formula & symmetry & method & bulk modulus [GPa] & observed \\
\hline
PbAlO(BO3) & Pnma & SCAN, Reuss's bound, as under hydrostatic pressure & 85 & - \\
uranium dioxide & Fm-3m, no. 225 & PBEsol & 221 & bulk modulus = 207 GPa (energy-dispersive high-pressure XRD) \\
potassium magnesium carbonate & R-3m, no. 166 & RPBE & 35 & bulk modulus = 57 GPa (single crystal, synchrotron single-crystal XRD in a diamond-anvil cell) \\
manganese(II,III) oxide & I4_1/amd, no. 141 & PBE, Reuss's bound, as under hydrostatic pressure & 111 & bulk modulus = 134 GPa (tetragonal spinel, powder, high-pressure XRD) \\
zinc-blende indium antimonide & - & optB86b-vdW & 40 & bulk modulus = 46.6 GPa (300 K, from measured elastic constants) \\
tetragonal tungsten monoboride & - & optB86b-vdW & 350 & bulk modulus = 381 GPa (powder, radial X-ray diffraction in a diamond anvil cell to 36 GPa) \\
aluminum tungstate & Pbcn, no. 60 & BEEF-vdW, Reuss's bound, as under hydrostatic pressure & 56 & - \\
cadmium silicon phosphide & I-42d, no. 122 & PBE & 75 & bulk modulus = 97 GPa (chalcopyrite) \\
α-hafnium & - & r²SCANh & 112 & bulk modulus = 108.9 GPa (298 K) \\
bixbyite indium oxide & - & revTPSS & 156 & bulk modulus = 184 GPa (powder, synchrotron XRD in diamond anvil cell at room temperature) \\
braunite Mn7SiO12 & - & r²SCANh & 195 & - \\
benitoite (BaTiSi3O9) & - & vdW-DF3-opt2 & 116 & bulk modulus = 117.9 GPa (benitoite, low-pressure hexagonal, single crystal, single-crystal X-ray diffraction compression) \\
filled skutterudite LaRu4P12 & - & PET-MAD, Reuss's bound at 300 K, on a structure that the potential relaxed and DFT didn't & 126 & bulk modulus = 170 GPa (synchrotron powder XRD in diamond anvil cell to 10 GPa) \\
γ-copper(I) iodide & - & r2SCAN & 44 & bulk modulus = 36.6 GPa (powder, high-pressure neutron diffraction) \\
chalcopyrite copper gallium diselenide & I-42d, no. 122 & LAK & 64 & bulk modulus = 71 GPa (chalcopyrite) \\
cubic perovskite rubidium calcium fluoride & - & HSE06 & 51 & bulk modulus = 50.33 GPa (perovskite, 298 K, adiabatic, ultrasonic pulse) \\
dinickel silicide & Pnma, no. 62 & HSE06, Reuss's bound, as under hydrostatic pressure & 184 & bulk modulus = 147 GPa (orthorhombic Pbnm, x-ray diffraction) \\
scheelite-type zirconium germanate & - & r²SCAN+D3 & 232 & bulk modulus = 238 GPa \\
NaTl-type LiIn & - & r²SCAN+D4 & 41 & bulk modulus = 39 GPa (NaTl type) \\
antifluorite Na2S & Fm-3m & BLYP & 26 & bulk modulus = 49.4 GPa (antifluorite, isothermal, literature value used as model input) \\
α-niobium dioxide & - & vdW-DF2 & 197 & bulk modulus = 236 GPa (distorted rutile (alpha), single crystal, ultrasonic measurements) \\
dicalcium cuprate & Immm, no. 71 & optB86b-vdW, Reuss's bound, as under hydrostatic pressure & 115 & - \\
hexagonal hafnium diboride & - & MS2 & 268 & bulk modulus = 222 GPa \\
zinc-blende copper(I) bromide & - & vdW-DF3-opt2 & 49 & bulk modulus = 38.7 GPa \\
bertrandite Be4Si2O7(OH)2 & - & r²SCAN, Reuss's bound at 300 K & 74 & bulk modulus = 70 GPa (bertrandite, single crystal, isothermal, static compression) \\
gadolinium orthoferrite perovskite & - & r²SCAN+D4 & 193 & bulk modulus = 182.9 GPa (orthorhombic perovskite, single crystal, high-pressure single-crystal X-ray diffraction) \\
half-Heusler ErPdSb & - & vdW-DF2 & 74 & - \\
lithium tetraborate & I4_1cd, no. 110 & vdW-DF3-opt2 & 40 & - \\
ScAlO3 perovskite & Pnma & revTPSS & 218 & bulk modulus = 232 GPa (orthorhombic perovskite, 298 K) \\
alpha-cesium chloride & - & rev-vdW-DF2 & 19 & bulk modulus = 18.2 GPa (CsCl type) \\
ferroelectric lithium niobate & - & PBE0 & 116 & bulk modulus = 112 GPa \\
gadolinium aluminate perovskite & - & LAK & 200 & bulk modulus = 191 GPa (orthorhombic perovskite, single crystal, single-crystal XRD) \\